Q: What does DFT-r2SCAN give for orthorhombic Sr2Si (Pnma)?
A: The G is 19 GPa and the Young's modulus is 47 GPa.

Task: estimate the r²SCAN+rVV10 result for tetragonal indium tungsten nitride (In2WN4) (I-42d, no. 122).
Answer: G 40 GPa and Young's modulus 110 GPa

Q: What does r²SCAN+U give for triclinic LaTi(BO3)2 (P-1, no. 2)?
A: The G is 41 GPa and the Young's modulus is 113 GPa.

Task: estimate the DFT-r2SCAN result for L21 Co2HfSn.
Answer: G 93 GPa and Young's modulus 236 GPa

Task: estimate the r²SCAN+U result for ahrensite (Fe2SiO4).
Answer: G 66 GPa and Young's modulus 178 GPa
Experiment gives Fe2SiO4 (Fd-3m) a shear modulus of 73.6 GPa (ultrasonic interferometry). Experiment gives Fe2SiO4 (Pnma) a Young's modulus of 141 GPa (296 K, from the bulk modulus and Poisson's ratio measured by Chung).

Q: What does DFT-r2SCAN give for Sc5SiSe4 (I4/m)?
A: The G is 52 GPa and the Young's modulus is 129 GPa.

Q: What does r²SCAN+rVV10 give for hexagonal barium aluminum tin silicide (Ba4Al4SnSi3) (P-6m2, no. 187)?
A: The G is 38 GPa and the Young's modulus is 92 GPa.

Task: estimate the DFT-r2SCAN result for Sr6Mg23Cd (Fm-3m).
Answer: G 19 GPa and Young's modulus 47 GPa

Task: estimate the DFT-r2SCAN result for SrSc4O6 (C2/m).
Answer: G 94 GPa and Young's modulus 238 GPa

Q: What does DFT-r2SCAN give for orthorhombic barium osmium silicide (BaOs2Si2) (Fddd, no. 70)?
A: The G is 52 GPa and the Young's modulus is 139 GPa.

Task: estimate the r²SCAN+rVV10 result for orthorhombic PdSiSe (Pca2_1, no. 29).
Answer: G 63 GPa and Young's modulus 161 GPa

Q: What does r²SCAN+rVV10 give for orthorhombic AlSiP (Pmn2_1, no. 31)?
A: The G is 55 GPa and the Young's modulus is 138 GPa.

Q: What does DFT-PBEsol give for tetragonal calcium thorium vanadium oxide (CaThV2O8) (I-4, no. 82)?
A: The G is 50 GPa and the Young's modulus is 132 GPa.

Q: What does DFT-r2SCAN give for Sc2Mg3N (P-3m1)?
A: The G is 26 GPa and the Young's modulus is 68 GPa.

Task: estimate the r²SCAN+rVV10 result for rhombohedral B8AsP (R3m, no. 160).
Answer: G 167 GPa and Young's modulus 385 GPa

Q: What does r²SCAN+rVV10 give for tetragonal K2CaBi2 intermetallic (P4/mbm, no. 127)?
A: The G is 16 GPa and the Young's modulus is 38 GPa.